Al2B3N2P3 (space group Cm) / DFT-LDA / shortest distance from N to its first shell of neighbours: 1.492 Å / longest distance from N to its first shell of neighbours: 1.920 Å
ZrPtSi (space group Pnma) / GGA-PBEsol / volume: 16.1 Å³ per atom; vs measured: volume 16.17 Å³/atom (295 K, diffraction)
Hf2TiC3 (space group P2/m), -3.6% biaxial strain in the (001) plane / WC / density of states within about 0.4 eV of the Fermi level: 0.147 states/eV per atom
GeSi3O8 (space group C2) / GLLB-SC / hole mass (harmonic mean over directions): 2.894 m_e
Al5Co3Lu2 (space group Ibam) / GGA-PBE / magnetic moment: 0.00 μB per atom
InGa5N6 (space group P3m1) / TPSS / calculated smallest direct gap: 0.637 eV
MoWO6 (space group P4/n), under uniaxial strain of -2.25% in the [100] direction, other dimensions fixed / GGA-PBE (remark: doubtful: the result may have an error that comes from the set-up or the analysis) / electron effective mass: 0.27 electron masses
Cu2GeSe3 (space group Cm) / GGA-PBEsol / volume: 21.5 Å³ per atom; vs measured: Cu2GeSe3 (Cc): volume 21.48 Å³/atom (293 K, diffraction)
SbNbTe4 (space group Cmmm) / DFT-LDA / volume: 31.7 Å³ per atom
calcite lutetium orthoborate / r²SCAN / calculated smallest direct gap: 6.083 eV
barium metatitanate (space group P63/mmc), in the BaMnO3 lattice / rev-vdW-DF2+U / calculated smallest direct gap: 1.556 eV; vs measured: unstrained BaTiO3 (tetragonal, P4mm): smallest direct gap 3.13 eV (single crystal, 298 K, from k^2 extrapolation, optical absorption edge)
CdGa2S4 (space group Fd-3m), +2.4% uniaxial strain along [001], other dimensions held / r²SCAN / electron effective mass: 0.13 electron masses; vs measured: unstrained CdGa2S4 (I-4): electron mass 0.19 m_e (single crystal, in the basal plane, 10 K, analysis of measured exciton spectra)
In3BiSe2Te4, 2D sheet / HSE (remark: doubtful) / electron affinity: 4.70 eV
MoNbS4, 2D sheet / GGA-PBE / work function: 5.89 eV
silicon(IV) selenide (space group Ibam), +1.5% (100) biaxial strain / r²SCAN+D3(BJ) / volume: 28.3 Å³ per atom; vs measured: unstrained SiSe2 (Ibam): volume 28.25 Å³/atom (diffraction)
Gd3NaF10 (space group Fm-3m) / PBE+U / volume: 14.8 Å³ per atom
MoWS3Te (space group P3m1), -1.5% (0001) biaxial strain / PBE+D3(BJ) / electron effective mass: 0.52 electron masses
TaGeC2 (space group P63mc), in the TaSiC2 lattice / GGA-PBE / mean distance to the nearest neighbour: 1.987 Å / mean distance from the Ge site to its 4 nearest neighbours: 1.968 Å
Ni3Dy2B6 (space group Cmmm) / GGA-PBE / volume: 10.5 Å³ per atom
Hg4GeS6 (space group Cc), +0.75% biaxial strain in the (001) plane / GGA-PBE / energy relative to the unstrained cell: 0.417 meV/atom / mean in-plane stress, positive in tension: 0.441 GPa
rocksalt zirconium(III) nitride / DFT-LDA / elastic constant C44: 125.0 GPa / Poisson's ratio (Hill average): 0.252 / longitudinal speed of sound in a polycrystal: 8.179 km/s / transverse speed of sound in a polycrystal: 4.712 km/s / elastic Debye temperature: 687.1 K; vs measured: C44 138 GPa (295 K, neutron scattering), Poisson's ratio 0.26, Debye temperature 515 K (calorimetric, heat capacity)
FeSb (space group P63/mmc), spins ferromagnetic / DFT-LDA (remark: doubtful: it includes the strain energy of another functional's geometry) / formation energy: -0.02 eV per atom; vs measured: FeSb (P63/mmc): formation enthalpy -10 kJ/mol
AlGa3As3Sb (space group P3m1), -1.2% (10-10) biaxial strain / GFN1-xTB (tight binding) / volume: 24.2 Å³ per atom
VTiS4 (space group P-3m1) / PBE+D3(BJ) / calculated band gap: 0.00 eV
monoclinic MnSb2S4 (space group C2/m), -0.75% biaxial strain in the (001) plane / rev-vdW-DF2 / calculated band gap: 0.33 eV; vs measured: unstrained MnSb2S4 (phase not stated): band gap 1.0 eV (600 to 750 K, thermal gap, electrical conductivity)
Ge5Si3 (space group Cm) / GGA-PBE / lattice constant a: 14.83 Å / lattice constant b: 3.980 Å / lattice constant c: 6.884 Å / density: 4.128 g/cm³ / mean distance to the nearest neighbour: 2.419 Å / β of the conventional cell: 117.6 °
Ge5SiN8 (space group I-4), +0.5% (001) biaxial strain / PET-OMat-S (machine-learned potential) / volume: 11.4 Å³ per atom
Mn2SeTe (space group P-6m2), -0.5% biaxial strain in the (11-20) plane / DFT-LDA (remark: doubtful) / density of states within about 0.2 eV of the Fermi level: 0.165 states/eV per atom
InBiSb2Te6, 2D sheet / PBE+D3(BJ) (remark: doubtful) / electron affinity: 4.54 eV
TiKOSe (space group Pmm2) / HSE03 / magnetic moment: 0.25 μB per atom
Ag2ReCl6 (space group R-3) / HSEsol (remark: not the ground state) / calculated band gap: 2.26 eV
copper (space group Fm-3m) / SCAN / density of states within about 0.2 eV of the Fermi level: 0.285 states/eV per atom / mean Fermi velocity: 11.45 10⁵ m/s